With LDA, we obtain for an ordered AlP0.5As0.25Sb0.25(11-20) slab (space group #160) (8.1 Å thick) a computed E_g^dir of 1.212 eV.

With HSE06, we obtain for a thin film exposing the (0001) face of lutetia (approx. thickness 12 Å, S instead of the outermost O) a computed E_g^dir of 3.489 eV.

Calculations on a 2D form of ordered SnS0.25Se0.5Te0.25 (space group #6) (1-layer) with rev-vdW-DF2 yield a computed E_g^dir of 0.661 eV.

Calculations on a 2D form of ZnBi2Se4 (space group #166) (number of layers: 2) with LDA (VWN) yield a computed E_g^dir of 0.474 eV.

With HSE06@PBE, we obtain for a 2D form of gallium selenide (space group #187) (number of layers: 3) a computed E_g^dir of 1.943 eV. When bulk GaSe (ε, P-6m2) is measured, the smallest direct gap is 2.03 eV (single crystal, 300 K, from excitonic lineshape fit to absorption edge, E perpendicular to c, optical absorption).

Calculations on a sheet of HfPt3Se4Te4 (space group P3m1) (2 layers) with HSE06 yield a computed E_g^dir of 0.816 eV.

Calculations on a SnGeSi4(010) slab (space group #44) (12.0 Å thick hydrogen-passivated film) with r2SCAN yield a computed E_g^dir of 0.679 eV.

Calculations on beta-gallium nitride with HSE06@PBE yield a computed E_g^dir of 3.025 eV. In the lab, GaN (F-43m) shows a band gap of 3.3 eV (zincblende, 0 K, direct).

With HSE06@PBE, we obtain for a sheet of BiSbTe3 (space group P2/m) (2 layers) a computed E_g^dir of 0.723 eV.

With HSE06@PBE, we obtain for α-cristobalite gallium phosphate a computed E_g^dir of 6.509 eV. When GaPO4 (P3121) is measured, the band gap is 7.1 eV.

Calculations on the (100) face of stishovite (silica) (12.6 Å thick) with LAK yield a computed E_g^dir of 5.677 eV. Measurements on bulk SiO2 (P42/mnm) find an optical gap of 8.75 eV (single crystal, 290 K, optical absorption threshold).

With PBEsol, we obtain for an ordered Sn0.5Ge0.5O2(100) slab (space group #65) (12.9 Å thick) a computed E_g^dir of 0.818 eV.

With HSE06@PBE, we obtain for a thin film exposing the (11-20) face of InGaAlAs3 (roughly 8 angstroms thick, using the ordered phase's crystallographic axes, outermost arsenic atoms replaced by nitrogen) a computed E_g^dir of 1.551 eV.

With PBE+D3(BJ), we obtain for a 2D form of 3R-zirconium dichloride (number of layers: 5) a computed E_g^dir of 1.450 eV.

With PBE0@PBE, we obtain for a Na2CdSnSe4(010) slab (space group #12) (6.0 Å thick) a computed E_g^dir of 2.321 eV.

Calculations on InAlO3 (space group #194) with PBE0@PBE yield a computed E_g^dir of 5.063 eV.

With HSEsol, we obtain for an ordered Sr0.5Ba0.5H2(101) slab (space group #123) (10.6 Å thick) a computed E_g^dir of 2.374 eV.

With HSE06@PBE, we obtain for SnGeN2 (space group Ima2) a computed E_g^dir of 2.005 eV.

With HSE06@PBE, we obtain for WMoS2Se2 (space group Pm) a computed E_g^dir of 1.913 eV. In experiments on WMoS2Se2 (alloy, P63/mmc), the optical gap is 1.74 eV (nanostructure, UV-Vis absorbance).

Calculations on a 2D form of 3R-molybdenum ditelluride (number of layers: 2) with LDA yield a computed E_g^dir of 1.036 eV. As measured, MoTe2 (P63/mmc) has a smallest direct gap of 1.06 eV (roughly, as the A exciton's energy, at an unstated temperature, by spectroscopic ellipsometry, on exfoliated multilayer flakes).

With PBEsol, we obtain for the (11-20) surface of NaSnN (space group P63mc) (10.0 Å film) a computed E_g^dir of 0.724 eV.

Calculations on ordered Sn0.75Si0.25S2 (space group #12) with HSE06@PBE yield a computed E_g^dir of 1.996 eV.

With revTPSS, we obtain for In2AlN3 (space group #44) a computed E_g^dir of 0.456 eV.

Calculations on a hafnium germanate(100) slab (space group #119) (7.7 Å thick) with LDA yield a computed E_g^dir of 2.814 eV.

With HSE06, we obtain for a B4 magnesium oxide(10-10) slab (11.4 Å thick) a computed E_g^dir of 4.490 eV. Measurements on bulk MgO (Fm-3m) find a band gap of 7.8 eV (direct).

Calculations on a 2D form of tetragonal lead(II) oxide (number of layers: 2) with HSE06@PBE yield a computed E_g^dir of 3.197 eV. As measured, bulk PbO (P4/nmm) has a smallest direct gap of 2.84 eV (300 K, optical absorption).

Calculations on a 2D form of ZrSnS4 (space group #10) (number of layers: 2) with B3LYP yield a computed E_g^dir of 2.082 eV.

Calculations on a 2D form of ordered GaTe0.25Se0.25S0.5 (space group #8) (1-layer) with rev-vdW-DF2 yield a computed E_g^dir of 1.256 eV.

Calculations on a 2D form of ordered GaTe0.5Se0.5 (space group #160) (number of layers: 2) with r2SCAN+D3(BJ) yield a computed E_g^dir of 1.358 eV. Experimentally, GaTe0.5Se0.5 (alloy, monoclinic, C2/m) has a band gap of 1.8 eV (nanostructure, photoluminescence).

Calculations on a 2D form of ordered SnS0.5Se0.5 (space group #38) (number of layers: 4) with PBEsol yield a computed E_g^dir of 0.438 eV.

With r2SCAN+D3(BJ), we obtain for BiSb5Te9 (space group #8) a computed E_g^dir of 0.347 eV.

Calculations on rhombohedral lithium niobate (space group #161) with HSE06@PBE yield a computed E_g^dir of 5.512 eV. As measured, it has a smallest direct gap of 4.12 eV (optical absorption).